PBEsol run on zinc blende aluminium phosphide [F-43m], at 2 GPa finished: mean electron mass = 0.31 m_e
PBE run on ScYGaN3 [P3m1] finished: mean electron mass = 0.36 m_e
PBE run on Ga3BP4 [P-43m] finished: mean electron mass = 0.28 m_e
PBE run on Al3P2As [P3m1] finished: mean electron mass = 0.33 m_e
PBEsol+D3(BJ) run on GaAl2P2Sb [I-4m2] finished: mean electron mass = 0.33 m_e
PBEsol run on HInO2 [Pmn2_1] finished: mean electron mass = 0.24 m_e
revTPSS run on BaPbMo2O8 [I-4] finished: mean electron mass = 1.29 m_e
vdW-DF-cx run on LiNbO2 [P63/mmc] finished: mean electron mass = 1.70 m_e
TASK run on rock salt strontium sulphide [Fm-3m] finished: mean electron mass = 0.42 m_e
vdW-DF run on zinc silicon nitride [R3m], +0.75% biaxial strain in the (0001) plane finished: mean electron mass = 0.20 m_e
r²SCAN run on PbZnS2 [P-4m2], on the lattice of CdZnS2 finished: mean electron mass = 0.43 m_e
PBEsol run on InGa2P3 [I-4m2], on the lattice of InAl2P3 finished: mean electron mass = 0.09 m_e
PBEsol run on ZnO [F-43m], +2% biaxial strain in the (001) plane, other dimensions held finished: mean electron mass = 0.11 m_e; vs observed: unstrained ZnO (phase not stated): electron mass = 0.24 m_e (single crystal, bare mass, above LO phonon frequency, Faraday effect)
PBEsol run on KCaF3 [Pm-3m] finished: mean electron mass = 0.56 m_e
PBE run on zinc blende cadmium selenide [F-43m] finished: mean electron mass = 0.05 m_e; vs observed: CdSe (F-43m): electron mass = 0.119 m_e (film, doped, 10.5 nm, 4.2 K, cyclotron resonance)
r²SCAN run on defect chalcopyrite zinc thiogallate finished: mean electron mass = 0.25 m_e
r²SCAN run on hexagonal sodium antimonide [P6_3/mmc], +1% biaxial strain in the (0001) plane finished: mean electron mass = 0.12 m_e
SCAN run on nitratine (NaNO3) [R-3c], at 2.5 GPa finished: mean electron mass = 2.64 m_e
PBEsol+D3 run on lanthanum oxychloride [P4/nmm] finished: mean electron mass = 0.68 m_e
PBEsol run on AlBPSb [P3m1] finished: mean electron mass = 0.26 m_e
PBEsol+D3 run on fluorite-type barium chloride, at 4 GPa finished: mean electron mass = 0.37 m_e
PBE run on hawleyite (cadmium sulphide), at 2 GPa finished: mean electron mass = 0.12 m_e; vs observed: CdS (hexagonal, P63mc) at ambient pressure: electron mass = 0.21 m_e
PBE run on La4O4SeS [C2/m] (remark: doubtful) finished: mean electron mass = 0.96 m_e
PBEsol run on ScInAlN3 [P3m1] finished: mean electron mass = 0.52 m_e